First-principles data

CsCl-type CsAu (space group Pm-3m), -1% uniaxial strain along [110]; DFT-PBE; mass density 6.588 g/cc; average distance from each atom to its closest neighbor 3.764 Å; minimum first-shell distance around Cs 3.764 Å; largest Cs–ligand distance in the first coordination shell 3.796 Å; mean strain normal to the load axis 0.260 %; vs measured: unstrained CsAu (CsCl type, Pm-3m): density 7.065 g/cm³
TaMo3N4 (space group C2/m); DFT-PBEsol; mass density 10.88 g/cc; average distance from each atom to its closest neighbor 2.165 Å; cell length a 12.38 Å; unit cell dimension b 2.865 Å; lattice constant c 4.919 Å; lattice parameter β (conventional cell) 113.3 deg
antiperovskite InSc3N; DFT-PBEsol; mass density 5.095 g/cc; average distance from each atom to its closest neighbor 2.389 Å; cell length a 4.413 Å; avg. NN distance at the Sc site (2 neighbors) 2.207 Å; vs measured: a = 4.45 Å (powder)
cubic BiLi3; DFT-PBEsol; mass density 5.201 g/cc; average distance from each atom to its closest neighbor 2.878 Å; cell length a 6.645 Å; avg. NN distance at the Bi site (8 neighbors) 2.878 Å; vs measured: density 5.06 g/cm³ (Fm-3m), a = 6.721 Å (cubic BiF3 type)
CdRb2SeSO6 (space group R-3m), ordering with R-3m symmetry, 0% of pairs unlike; DFT-PBEsol; mass density 4.514 g/cc; average distance from each atom to its closest neighbor 1.945 Å; cell length a 5.653 Å; lattice constant c 39.11 Å
Mo3VS8 (space group Imm2); PBE+D3(BJ); mass density 4.854 g/cc; average distance from each atom to its closest neighbor 2.374 Å; cell length a 3.147 Å; unit cell dimension b 23.72 Å; lattice constant c 5.455 Å; avg. NN distance at the V site (6 neighbors) 2.343 Å
rock-salt YSe (space group Fm-3m); DFT (r2SCAN); mass density 5.838 g/cc; average distance from each atom to its closest neighbor 2.879 Å; cell length a 5.759 Å; avg. NN distance at the Y site (6 neighbors) 2.879 Å; vs measured: a = 5.711 Å
zinc-blende SiGe (space group F-43m), +3.6% biaxial strain in the (110) plane; DFT-PBEsol; mass density 3.721 g/cc; average distance from each atom to its closest neighbor 2.423 Å; minimum first-shell distance around Si 2.423 Å; largest Si–ligand distance in the first coordination shell 2.467 Å; perpendicular strain ε_⊥ along the (110) normal -1.386 %